Simulation summary

r²SCAN gives La₂Pt₄SnSi₃ (lanthanum platinum tin silicide) [P4̄m2] a La-site Vzz of 6.61 ×10²¹ V/m², a La quadrupolar asymmetry parameter ηQ of 0.11, a La NQCC (absolute value) of 32.9 MHz, a highest La NQR frequency of 7.05 MHz, a Sn-site Vzz of -15.0 ×10²¹ V/m² and a Sn quadrupolar asymmetry parameter ηQ of 0.00.
r2SCAN+rVV10 shifted to the HSE06 gap predicts that C₁₄H₁₉NO [P2₁] has an index of refraction at 589 nm along a principal axis tilted 30° from a of 1.65, a refractive index for 589 nm light polarised parallel to the b-axis of 1.68 and a principal refractive index at 589 nm (axis inclined 43° to c) of 1.78.
r2SCAN+rVV10 gives CaCrC [P4/nmm] a R(450 nm) of 32 %, a R(550 nm) of 46 %, a R(633 nm) of 40 % and a R(650 nm) of 41 %.
r²SCAN gives NiAs-type TiSb an average QTAIM atomic volume of Ti of 12.0 Å^3 and an average QTAIM atomic volume of Sb of 32.1 Å^3.
r2SCAN+rVV10 predicts that the Ba-Pt-Ag compound Ba₁₂Pt₅Ag [C2/m] has a G of 6.3 GPa, a Young's modulus E of 16.6 GPa, a negative ratio of transverse to axial strain of 0.32, a density of 5.55 g/cm3, a B of 14.3 GPa and a universal anisotropy index (5G_V/GR + KV/KR − 6) of 2.0.
r²SCAN gives Ce₆Ni₆P₁₇ (cerium nickel phosphide) [I4̄3m] a density of electronic states at εF of 0.42 per eV per atom.
r²SCAN gives chalcopyrite MgSiP2 [I-42d] a bulk modulus B0 of 79 GPa.
r²SCAN gives Li2BeSiSe4 [I-4] a DOS effective mass md* of the conduction band of 0.42 m_e, an electron effective density of states (Nc) at 300 K of 6.9e+18 per cm³, a splitting between the lowest and second-lowest conduction bands of 0.55 eV, a mh* of 0.73 m_e, a hole DOS mass mdh of 0.69 m_e and an effective valence band density of states (300 K) of 1.4e+19 per cm³.
r2SCAN+rVV10 predicts that BiLa₆As₂S₃ [C2/m] has a spectral extent of optical hyperbolicity of 0.00 eV and an average interband ε₂ between 800 and 2500 nm of 4.5.
r²SCAN gives Li₇RbSi₂O₈ [C2/m] an electron occupation of the 4p subshell per rubidium atom of 5.9, a centre of gravity of the occupied Rb 4p states with respect to the top of the valence band of -9.28 eV, an electron occupation of the 3p subshell per silicon atom of 0.9, a centre of gravity of the occupied Si 3p states with respect to the top of the valence band of -3.42 eV, an electron occupation of the 2p subshell per oxygen atom of 5.3 and a centre of gravity of the occupied O 2p states with respect to the top of the valence band of -1.81 eV.
r2SCAN+rVV10 predicts that MgCdSe2 [Pmc21] has a bandgap pressure coefficient αP of 63.4 meV/GPa, a calculated ∂Eg/∂(ln V) of -3.30 eV, a calculated direct-gap volume deformation potential aV of -3.30 eV and a B of 52.1 GPa.
r²SCAN predicts that Pd₈PTe₂ [C2/m] has an enthalpy of formation of -0.3 eV per atom.
r²SCAN gives alpha-B₆O a bulk/shear modulus ratio of 1.08, a speed of longitudinal sound waves of 14.2 km/s, a shear sound velocity of 9.15 km/s, a mean sound velocity vm of 10.0 km/s, a Debye characteristic temperature of 1541 K and a theoretical minimum κL of 4.8 W/m-K.
r²SCAN predicts that Sc₁₂Co₆Ge (scandium cobalt germanide) [Im3̄] has an electron occupation of the 4p subshell per germanium atom of 3.6 and an occupied Ge 4p band centre relative to EF of -2.37 eV.
r²SCAN predicts that OsKTeO₆ [P312] has a K-site Vzz of -2.23 ×10²¹ V/m², a K quadrupolar asymmetry parameter ηQ of 0.02, a K NQCC (absolute value) of 3.25 MHz, a highest K NQR frequency of 1.63 MHz, a Te-site Vzz of 6.06 ×10²¹ V/m² and a Te quadrupolar asymmetry parameter ηQ of 0.24.
r2SCAN+rVV10 gives Y8CN3 [R-3m] an average QTAIM atomic volume of Y of 20.8 Å^3, an average QTAIM atomic volume of C of 21.0 Å^3 and an average QTAIM atomic volume of N of 16.9 Å^3.
r²SCAN predicts that the Ba-Ni-Sn compound BaNi₃Sn₂ [P6₃/mmc] has an interband part of Im ε(ω) at a photon energy of 3 eV of 8.5 and an interband part of Im ε(ω) at a photon energy of 5 eV of 7.4.
r2SCAN+rVV10 gives KTl2IrBr8 [P2/m] a ρλ figure of merit along the worst transport axis of 75.9 ×10⁻¹⁶ Ω m².
r²SCAN gives ZrCoAs [Pnma] a maximum sphere-projected spin moment of 0.47 Bohr magnetons, an average spin splitting in the highest 1 eV of occupied states of 0.035 eV, a mean spin-splitting energy over the first 1 eV of the unoccupied bands of 0.056 eV, a max. current spin polarization P_max of 17 % and a stabilization energy of the best altermagnetic state over the best competing magnetic state of -2.2 meV per magnetic atom.
r²SCAN gives Pd₇P₃ (palladium phosphide) [R3̄] an average volume per atom of 15 A^3/atom. In the lab, Pd7P3 (R3) shows a volume of 14.60 Å³/atom (diffraction).
r²SCAN predicts that YRuAsO [P4/nmm] has an average QTAIM atomic volume of Y of 13.6 Å^3, an average QTAIM atomic volume of Ru of 17.9 Å^3, an average QTAIM atomic volume of As of 20.8 Å^3 and an average QTAIM atomic volume of O of 13.2 Å^3.
r2SCAN+U predicts that Ag2MnCl6 [P21/c] has a density of electronic states at εF of 0.36 per eV per atom.
r²SCAN gives Mg8NiIn5 [I-4] an average QTAIM atomic volume of Mg of 8.4 Å^3, an average QTAIM atomic volume of Ni of 46.2 Å^3 and an average QTAIM atomic volume of In of 40.3 Å^3.
r2SCAN + SOC predicts that Sr₂ZnMoO₆ (strontium zinc molybdenum oxide) [C2/m] has a SOC-induced valence-band spin splitting of 0.00 meV, a k-linear spin-splitting coefficient of the valence band of 0.00 eV Å, a CB spin splitting of 0.00 meV and a coefficient α of the linear-in-k spin splitting in the conduction band of 0.00 eV Å.
r²SCAN predicts that the La-Rh-Pd-Ga compound LaRhPd₂Ga₄ [R3̄m] has a lightness (L*) of 76, an a* value of 0.00, a CIE b* of 5 and a CIELAB chroma C* of 5.
r2SCAN+rVV10 shifted to the HSE06 gap predicts that Pb₄SnSe₅ (lead tin selenide) [R3̄m] has a no(589 nm) of 5.53 and a c-axis refractive index at 589 nm of 5.51.
r²SCAN predicts that YFeGa2 [Cmmm] has a maximum sphere-projected spin moment of 2.42 Bohr magnetons.
r2SCAN+rVV10 predicts that PdGe₂Te₄ [R3̄m] has a stiffness coefficient c11 of 96.3 GPa, a stiffness coefficient c12 of 26.2 GPa, a stiffness coefficient c13 of 16.9 GPa, a stiffness coefficient c33 of 44.0 GPa, a stiffness coefficient c44 of 14.9 GPa and a stiffness coefficient c14 of -2.8 GPa.
r²SCAN predicts that the Pd-Pt-Ag compound PdPt₄Ag₄ [I4/mmm] has a DOS at the Fermi level (SOC included) of 0.66 per eV per atom.
r²SCAN predicts that MgPt7In2P2 [I4/mmm] has an interband part of Im ε(ω) at a photon energy of 3 eV of 11 and an interband part of Im ε(ω) at a photon energy of 5 eV of 5.0.
r2SCAN+U predicts that Tl2Fe2O7 [R-3m] has an electron occupation of the 6s subshell per thallium atom of 0.8, an occupied Tl 6s band centre relative to EF of -6.28 eV, an electron occupation of the 6p subshell per thallium atom of 0.7, an occupied Tl 6p band centre relative to EF of -4.03 eV, an electron occupation of the 3d subshell per iron atom of 5.6 and an occupied Fe 3d band centre relative to EF of -6.20 eV.
HSE gives BaYB₂O₆ [C2/c] a calculated spin-resolved band gap (one channel) of 7.23 eV.